Calculated properties

sigma-AlTa2 (P42/mnm, no. 136), +0.5% uniaxial strain along [110]
functional: DFT-PBEsol
length of lattice vector a: 9.869 Å
unit-cell parameter c: 5.161 Å
volumetric mass density: 12.85 g cm⁻³
mean nearest-neighbor separation: 2.643 Å
minimum first-shell distance around Ta: 2.561 Å
longest Ta bond length in the first coordination shell: 3.294 Å
observed: unstrained AlTa2 (Nb2Al type, P42/mnm): a = 9.828, c = 5.232 Å; unstrained AlTa2 (P42/mnm): density 12.774 g/cm³ (X-ray)

WReTe3S, ultrathin sheet
functional: DFT-PBEsol
average DOS within approximately ±0.2 eV of the Fermi level: 0.317 states/eV per atom

Na2S (P63/mmc), at 2 GPa
functional: WC
direction-averaged hole mass m_h (harmonic mean): 0.543 mₑ

MnP-type NiGe, -0.75% biaxial strain in the (001) plane
functional: DFT-PBE
length of lattice vector a: 5.354 Å
b-axis length: 3.451 Å
unit-cell parameter c: 5.885 Å
volumetric mass density: 8.023 g cm⁻³
mean nearest-neighbor separation: 2.348 Å
minimum first-shell distance around Ge: 2.348 Å
observed: NiGe (Pnma): a = 5.381, b = 3.428, c = 5.811 Å (diffraction, on the paper's own axes)

monoclinic WO3 (P21/c, no. 14), -1.6% uniaxial strain along [001]
functional: SevenNet-0 (machine-learned potential)
remark: doubtful
strain energy E_s: 1.526 meV atom⁻¹
uniaxial stress (tension positive): -1.951 GPa

ordered Sn0.5Si0.5Ge2Pb (Amm2, no. 38), +1.5% biaxial strain in the (010) plane, other dimensions held
functional: DFT (r2SCAN)
mean nearest-neighbor separation: 2.582 Å
minimum first-shell distance around Sn: 2.643 Å
longest Sn bond length in the first coordination shell: 2.683 Å

2H-WSe2 (P63/mmc, no. 194), -4.5% uniaxial strain along [0001], other dimensions held
functional: PBE+D3(BJ)
theoretical electronic band gap: 0.63 eV
observed: unstrained WSe2 (layered bulk crystal, P63/mmc): band gap 1.32 eV (scanning tunnelling spectroscopy)

VCu3KS4 (P-43m, no. 215)
functional: MACE-MPA-0 (machine-learned potential)
formation energy per atom: -0.64 eV atom⁻¹